Simulation summary

formula & space group & case & functional & mean atomic volume [Å³ per atom] & measured \\
\hline
rock-salt TaC & Fm-3m & - & MS1 & 11 & volume 11.04 Å³/atom (diffraction) \\
BaSc2Te4O12 & P-1 & -1.2% uniaxial strain along [100] & PET-OMat-S (machine-learned potential) & 18 & - \\